Simulation summary

With MS-B86bl, we obtain for Ca2Al2Se5 (space group Ima2) a calculated direct band gap of 1.077 eV.

Calculations on KB3S5 (space group P1) (-1.2% uniaxial strain along [010]) with HSE06 yield a calculated direct band gap of 3.588 eV, an elastic strain energy of 1.360 meV per atom and a uniaxial tensile stress (negative in compression) of -1.626 GPa.

As measured, unstrained GaN (P63mc) has a band gap of 3.39 eV (bulk). With PBE0, we obtain for GaN ((10-10) in-plane biaxial strain of +3%, no out-of-plane cell relaxation) a calculated direct band gap of 3.332 eV, an elastic strain energy of 28.87 meV per atom and a mean in-plane normal stress in the tension-positive convention of 12.77 GPa.

Calculations on Ba3Lu2O6 (space group I4/mmm) with r2SCAN yield a calculated direct band gap of 2.885 eV.

Calculations on ordered CdS0.25Se0.75 (space group Pmn2_1) (under 1.5 GPa) with HSE06 yield a calculated direct band gap of 1.750 eV.

As measured, unstrained CuNbO3 (C2/m) has a smallest direct gap of 2.09 eV (powder, diffuse reflectance). With HSE06, we obtain for CuNbO3 (space group C2/m) (-3% isotropic strain within the (100) plane) a calculated direct band gap of 2.407 eV, an elastic strain energy of 7.952 meV per atom and a mean in-plane normal stress in the tension-positive convention of -3.031 GPa.

Calculations on ordered Sn0.25Ge0.75Se0.25Te0.75 (space group R3m) with HSE06 yield a calculated direct band gap of 0.585 eV.

Calculations on SnGe13 (space group I-4m2) with MVS yield a calculated direct band gap of 0.957 eV.